A (100) slab of Zn2HgS3 [Imm2] (7.8 Å thick film) was studied in DFT-HSE06, where its calculated Eg equals 2.72 eV.

Within DFT-HSE06, Y4BS3 [Cmmm] is found to have a calculated Eg of 0.00 eV.

Within DFT-HSE06, BiCuRb2Cs3Sb [R3m] is found to have a calculated Eg of 1.25 eV.

Within DFT-PBEsol, CuPtPd5Co4Fe [Pm] is found to have a calculated Eg of 0.00 eV.

Within DFT-HSE06, BiSc3Te2 [Immm] is found to have a calculated Eg of 0.00 eV.

Within DFT-HSE06, a (11-20) slab of CuSrAs [P-6m2] (6.2 Å thick film) is found to have a calculated Eg of 0.49 eV.

A (10-10) slab of RuScSi [P-62m] (17.8 Å thick film) was studied in HISS+SOC, where its calculated Eg equals 0.00 eV. Measurements on bulk RuScSi (Pnma) find a band gap of 0 eV (a metal, no gap).

Al2W5Ti [P-4m2] was studied in DFT-HSE06, where its calculated Eg equals 0.00 eV.